Calculated properties

SOGGA run on Ca3AlO in Pm-3m, -0.5% uniaxial strain along [110] finished: density of electronic states g(E) within roughly 0.2 eV on either side of the Fermi level = 0.701 states/eV per atom
LDA run on Ti2VC3 in Immm finished: density of electronic states g(E) within roughly 0.2 eV on either side of the Fermi level = 0.330 states/eV per atom
HSE06 run on Zr4AgZn3 in P4/mmm finished: density of electronic states g(E) within roughly 0.2 eV on either side of the Fermi level = 0.446 states/eV per atom
HSE06+D3(BJ) run on VSn2S5Se in P3m1, on the lattice of ZrSn2S5Se finished: density of electronic states g(E) within roughly 0.2 eV on either side of the Fermi level = 0.173 states/eV per atom, spin polarization around the Fermi energy = 98.90 %, maximum local spin moment = 1.683 μ_B
LDA (VWN) run on YMoPb in P4/nmm finished: density of electronic states g(E) within roughly 0.2 eV on either side of the Fermi level = 1.085 states/eV per atom
HSE06 run on Ba5Ga in P4/mmm finished: density of electronic states g(E) within roughly 0.2 eV on either side of the Fermi level = 1.201 states/eV per atom
vdW-DF-cx run on LaMnSi in P4/nmm finished: density of electronic states g(E) within roughly 0.2 eV on either side of the Fermi level = 0.669 states/eV per atom, spin polarization around the Fermi energy = -53.37 %, maximum local spin moment = 2.073 μ_B; vs experimental value: ordered moment 3.27 μB (powder, for Mn, 1.4 K, neutron diffraction)
TM run on PtCd2 in Cmcm, on the lattice of PtAg2 finished: density of electronic states g(E) within roughly 0.2 eV on either side of the Fermi level = 0.307 states/eV per atom
MS1 run on NbNi3 in Pm-3m finished: density of electronic states g(E) within roughly 0.2 eV on either side of the Fermi level = 1.409 states/eV per atom, average Fermi velocity = 1.686 10⁵ m/s, spin polarization around the Fermi energy = 64.12 %, maximum local spin moment = 0.330 μ_B
optB88-vdW run on IrB in Pnma (remark: doubtful) finished: density of electronic states g(E) within roughly 0.2 eV on either side of the Fermi level = 0.126 states/eV per atom, total energy with respect to the P4/nmm structure = -38.99 meV/atom
HSEsol run on Pb4CGe3 in P-4m2, +3% biaxial strain in the (001) plane finished: density of electronic states g(E) within roughly 0.2 eV on either side of the Fermi level = 0.230 states/eV per atom, E(ε) − E(0) = 11.40 meV/atom, average in-plane stress (σxx + σyy)/2 (tensile > 0) = 2.045 GPa
r2SCAN+rVV10 run on LaCu2Al3 in P6/mmm finished: density of electronic states g(E) within roughly 0.2 eV on either side of the Fermi level = 0.275 states/eV per atom
mBEEF run on Mo3NbN4 in I4/mmm finished: density of electronic states g(E) within roughly 0.2 eV on either side of the Fermi level = 0.684 states/eV per atom
rMGGAC run on BiCu2Sn4 in R-3m (remark: doubtful) finished: density of electronic states g(E) within roughly 0.2 eV on either side of the Fermi level = 0.432 states/eV per atom
HSE03 run on Zr2AuGa in Cmmm finished: density of electronic states g(E) within roughly 0.2 eV on either side of the Fermi level = 0.601 states/eV per atom, average Fermi velocity = 5.017 10⁵ m/s
LAK run on rock-salt HfN in Fm-3m, -2.4% uniaxial strain along [111] finished: density of electronic states g(E) within roughly 0.2 eV on either side of the Fermi level = 0.287 states/eV per atom, average Fermi velocity = 11.17 10⁵ m/s
PBEsol run on PtRh in R-3m finished: density of electronic states g(E) within roughly 0.2 eV on either side of the Fermi level = 1.694 states/eV per atom, average Fermi velocity = 4.342 10⁵ m/s, orientationally averaged unscreened plasma frequency = 8.802 eV, unscreened plasma energy in the basal plane = 8.594 eV, c-axis Drude plasma frequency = 9.205 eV, directionally averaged resistivity–mean free path product = 3.473 10⁻¹⁶ Ω m²
LDA run on Hf2N in I41/amd, on the lattice of Ti2N finished: density of electronic states g(E) within roughly 0.2 eV on either side of the Fermi level = 0.410 states/eV per atom
r2SCAN run on ordered Hf0.5Zr0.5AgCuAl in P-4m2 finished: density of electronic states g(E) within roughly 0.2 eV on either side of the Fermi level = 0.324 states/eV per atom
HSE06 run on B19 TiAu martensite (remark: doubtful: the average over energy may be far from the value at the Fermi level itself, and can even change the other way) finished: density of electronic states g(E) within roughly 0.2 eV on either side of the Fermi level = 0.509 states/eV per atom
BLYP run on Ga3InNAs3 in Pmm2 finished: density of electronic states g(E) within roughly 0.2 eV on either side of the Fermi level = 0.038 states/eV per atom
r2SCAN+rVV10 run on Al2NiSi in P63/mmc finished: density of electronic states g(E) within roughly 0.2 eV on either side of the Fermi level = 0.477 states/eV per atom
WC run on Fe7Mn in Im-3m finished: density of electronic states g(E) within roughly 0.2 eV on either side of the Fermi level = 1.193 states/eV per atom, spin polarization around the Fermi energy = 51.18 %, maximum local spin moment = 2.275 μ_B
WC run on Ti3Os in Immm finished: density of electronic states g(E) within roughly 0.2 eV on either side of the Fermi level = 1.119 states/eV per atom, average Fermi velocity = 2.652 10⁵ m/s
PBEsol run on Ag4Cd in Immm finished: density of electronic states g(E) within roughly 0.2 eV on either side of the Fermi level = 0.275 states/eV per atom
HSE06 run on MgLaNi2Sb2 in P-3m1 finished: density of electronic states g(E) within roughly 0.2 eV on either side of the Fermi level = 0.389 states/eV per atom, arithmetic mean of the Voigt and Reuss shear moduli = 43.55 GPa, Hill-averaged Young's modulus = 113.0 GPa, elastic stiffness coefficient c11 = 171.8 GPa, elastic stiffness coefficient c12 = 73.10 GPa, elastic stiffness coefficient c13 = 56.39 GPa
PBEsol run on ZrNb5 in C2/m finished: density of electronic states g(E) within roughly 0.2 eV on either side of the Fermi level = 1.488 states/eV per atom
HSE06 run on W2Ti in Cmmm, on the lattice of W2Mo finished: density of electronic states g(E) within roughly 0.2 eV on either side of the Fermi level = 0.861 states/eV per atom
LDA run on Ca3Ag2Al in Cmmm finished: density of electronic states g(E) within roughly 0.2 eV on either side of the Fermi level = 0.616 states/eV per atom
LDA (VWN) run on NiAg5 in Cmmm, +1.5% biaxial strain in the (001) plane, other dimensions held finished: density of electronic states g(E) within roughly 0.2 eV on either side of the Fermi level = 0.400 states/eV per atom
optB86b-vdW run on K2AuBr2Cl2 in Cmmm, -1.5% biaxial strain in the (001) plane finished: density of electronic states g(E) within roughly 0.2 eV on either side of the Fermi level = 0.409 states/eV per atom, E(ε) − E(0) = 1.942 meV/atom, average in-plane stress (σxx + σyy)/2 (tensile > 0) = -0.630 GPa
r2SCAN+SOC run on Pt, +1.5% biaxial strain in the (111) plane finished: density of electronic states g(E) within roughly 0.2 eV on either side of the Fermi level = 1.555 states/eV per atom, average Fermi velocity = 4.121 10⁵ m/s, orientationally averaged unscreened plasma frequency = 7.517 eV, unscreened plasma energy in the basal plane = 7.293 eV, c-axis Drude plasma frequency = 7.947 eV, directionally averaged resistivity–mean free path product = 4.427 10⁻¹⁶ Ω m²; vs experimental value: unstrained Pt (Fm-3m): plasma energy 5.1 eV; unstrained Pt (fcc, Fm-3m): plasma energy 5.15 eV (optical)